DFT results

- S1 Se2 Te3 Zn6 (space group P3m1, No. 156): PET-OMat-S (machine-learned potential) G_VRH 23.71 GPa, E_Hill 61.19 GPa, elastic stiffness constant C11 85.38 GPa, elastic stiffness constant C12 32.57 GPa, elastic stiffness constant C13 26.79 GPa, elastic stiffness constant C33 95.22 GPa
- Nb1 O6 Sc1 Sr2 (space group P4/mmm, No. 123): rSCAN (remark: doubtful) me* 0.45 m_e
- 2H-tantalum disulphide: r²SCAN+rVV10 (remark: doubtful: it includes the strain energy of another functional's geometry) ΔEf -1.25 eV per atom; vs observed: formation enthalpy = -354 kJ/mol (powder, Kubaschewski's thermochemical tables)
- rock-salt HfC (space group Fm-3m): RPBE mean atomic volume 12.8 Å3/atom
- Ge1 S2 Si1 Zr2 (space group P-4m2, No. 115), -1.6% biaxial strain in the (001) plane: GGA-PBEsol strain perpendicular to the (001) plane 1.001 %
- N3 Nb2 Ta4 (space group Cm, No. 8): r2SCAN meta-GGA ΔEf -1.06 eV per atom
- Cd1 Hg1 Se3 Zn1 (space group Imm2, No. 44): HSE06 hybrid DFT computed minimum vertical band gap 1.175 eV
- In1 O3 Sc1 (space group R32, No. 155), +2% biaxial strain in the (0001) plane: optB86b-vdW computed electronic band gap 2.70 eV
- As1 O8 P1 Sc2 (space group I-4m2, No. 119), +3% uniaxial strain along [100], other dimensions held: GGA-PBE mean distance to the closest neighbouring atom 1.736 Å, minimum first-shell distance around P 1.561 Å, maximum distance from P to its first-shell neighbors 1.566 Å
- Ge2 Sn1 V1 (space group Pmm2, No. 25): GGA-PBEsol ΔEf 0.48 eV per atom
- Al1 As1 In1 P1 (space group Pmm2, No. 25), +2% uniaxial strain along [100], other dimensions held: GGA-PBEsol me* 0.09 m_e
- Ge1 O4 Ti1 (space group Cmmm, No. 65): r2SCAN meta-GGA (remark: doubtful: it includes the strain energy of another functional's geometry) ΔEf -2.54 eV per atom
- K2TaNbO6 (space group R3m): HSE06 hybrid DFT computed electronic band gap 3.54 eV; vs observed: KTa0.5Nb0.5O3 (alloy): band gap = 3.6 eV
- Ba2 S3 Zn1 (space group Pnma, No. 62), -0.5% biaxial strain in the (001) plane: WC computed electronic band gap 1.94 eV; vs observed: unstrained Ba2 S3 Zn1 (Pnma): band gap = 3.18 eV (powder, optical absorption spectrum)
- HfMo2N3 (space group P-6m2): GGA-PBEsol ΔEf -0.90 eV per atom
- Nb1 O5 Ta1 (space group Immm, No. 71), at 4.5 GPa: HSE06 hybrid DFT computed electronic band gap 3.23 eV
- Ta2MnB2 (space group P4/mbm): GGA-PBE magnetization M 0.11 μB/atom
- As1 Mg3 P1 (space group Pmm2, No. 25), +1% biaxial strain in the (001) plane: PET-OMat-S (machine-learned potential) elastic strain energy 1.563 meV per atom, average of the two in-plane principal stresses (tension taken as positive) 1.061 GPa
- Ti2GaAl (space group Cmmm): GGA-PBEsol mean atomic volume 15.4 Å3/atom
- germanium disulphide (GeS2), sheet, +1.6% biaxial strain in its plane: SCAN electron affinity 4.37 eV
- cubic perovskite lead metastannate (space group Pm-3m, No. 221): GGA-PBEsol computed minimum vertical band gap 2.506 eV; vs observed: PbSnO3 (Fd-3m): band gap = 2.8 eV (powder, UV-vis diffuse reflectance)
- Dy2 Ge2 Mn2 Sm1 (space group Pbcm, No. 57): GGA-PBE unit-cell parameter a 5.941 Å, cell parameter along the b axis 7.676 Å, unit-cell parameter c 13.14 Å
- ScCu2InO4 (space group P2/m): LAK (remark: doubtful: it includes the strain energy of another functional's geometry) ΔEf -2.11 eV per atom
- N2 Ti1 W1 (space group P-3m1, No. 164), at 15 GPa: GGA-PBEsol mean atomic volume 9.3 Å3/atom
- Al1 As4 B3 (space group Imm2, No. 44): PBE+D3(BJ) ΔEf 0.56 eV per atom
- calcite-type iron(II) carbonate, -1% biaxial strain in the (11-20) plane: r2SCAN meta-GGA N(E) within ~0.2 eV of EF 0.795 states/eV per atom, spin polarisation near the Fermi level -100 %, maximum atom-resolved spin moment 3.667 Bohr magnetons; vs observed: unstrained FeCO3 (calcite type, R-3c): ordered moment = 5 μB (for Fe, neutron diffraction)
- anosovite-type tritantalum pentanitride, -3.6% biaxial strain in the (001) plane, other dimensions held: DFT-LDA hole effective mass (harmonic mean over directions) 0.493 m_e
- Bi1 Fe2 O6 Ti1 (space group R3, No. 146), at 6 GPa: DFT-LDA (remark: not the ground state) N(E) within ~0.2 eV of EF 0.846 states/eV per atom, spin polarisation near the Fermi level -50.18 %, maximum atom-resolved spin moment 3.528 Bohr magnetons
- Ga3 In3 O12 Sc2 (space group R3, No. 146): MACE-MPA-0 (machine-learned potential) G_VRH 66.55 GPa, E_Hill 175.4 GPa, elastic stiffness constant C11 278.6 GPa, elastic stiffness constant C12 141.4 GPa, elastic stiffness constant C13 98.13 GPa, elastic stiffness constant C33 227.4 GPa
- grattarolaite (Fe3PO7) (space group R3m, No. 160), +1.2% biaxial strain in the (0001) plane: GGA-PBE (remark: not the ground state) unit-cell parameter a 8.284 Å, unit-cell parameter c 6.924 Å, crystal density 3.759 g/cm^3, mean distance to the closest neighbouring atom 1.768 Å, minimum first-shell distance around P 1.550 Å, maximum distance from P to its first-shell neighbors 1.591 Å; vs observed: unstrained Fe3PO7 (R3m): density = 4.06 g/cm³ (single crystal, 298 K, X-ray diffraction); unstrained Fe3PO7 (rhombohedral, hexagonal setting, R3m): a = 8.006, c = 6.863 Å (300 K, powder X-ray diffraction)
- Hf5N5O2 (space group C2/m), -1% uniaxial strain along [010]: GGA-PBEsol N(E) within ~0.4 eV of EF 0.116 states/eV per atom, elastic strain energy 1.917 meV per atom, uniaxial stress σ (positive in tension) -5.307 GPa
- HgInS2 (space group P63/mmc): MACE-MPA-0 (machine-learned potential) mean atomic volume 23.1 Å3/atom